Calculated properties

compound  space group  case  measured  theory  remark  computed band-gap energy [eV]
Ag$_2$InGaSe$_2$Te$_2$  C2, No. 5  +1% biaxial strain parallel to (001)  -  hybrid DFT (HSE06)  -  1.09
BaAg$_2$Ga  R-3m, No. 166  -  -  DFT (PBEsol)  -  0.00
Ti2MoGe2  C2/m  -  -  HSEsol  -  0.00
LiNbO2  P63/mmc  -  -  PBEsol+DMFT  -  1.82
Ti$_4$AlC$_2$S  P-6m2, No. 187  -  -  hybrid DFT (HSE06)  -  0.00
Ag$_3$Mg$_2$BiO$_6$  C2/m, No. 12  -  -  DFT (PBEsol)  -  0.24
ScInAl2N4  Cm  -  -  TASK  -  3.10
rhombohedral LaAlO$_3$  R-3c, No. 167  +2.4% axial strain in the [1-100] direction  unstrained LaAlO3 (R-3c): band gap = 5.6 eV (single crystal, optical measurement)  r2SCAN50+SOC  -  8.14
RbLaSeTe  R3m, No. 160  -  -  hybrid DFT (HSE06)  -  2.46
BaAg$_2$PtSi  I4mm, No. 107  -  -  r2SCAN+rVV10  -  0.00
NaHSe  R-3m, No. 166  -  -  DFT (PBEsol)  -  2.43
Zr$_2$SSe$_2$Te  Pm, No. 6  +1.6% axial strain in the [001] direction  -  HSE06+D3(BJ)  doubtful: the gap is so narrow that the bands may be crossed or inverted  0.12
Ti$_4$AlN$_2$S  P-6m2, No. 187  -  -  r2SCAN-L  -  0.00
L12 MnNi$_3$  -  uniaxial ε_[001] = +2%, ε$_⊥$ = 0  unstrained MnNi3 (ordered fcc, Pm-3m): band gap = 0 eV (metallic, no gap)  DFT (PBEsol)  -  0.00
CaSi2Al2  P4/nmm  on the lattice of CaGa2Al2  unstrained CaSi2Al2 (CaSi2Al2 type, P-3m1): band gap = 0 eV (a metal, no gap)  hybrid DFT (HSE06)  -  0.00
AlPS$_4$  I-4, No. 82  +1.5% biaxial strain in (001), no Poisson relaxation  -  B1WC  -  3.60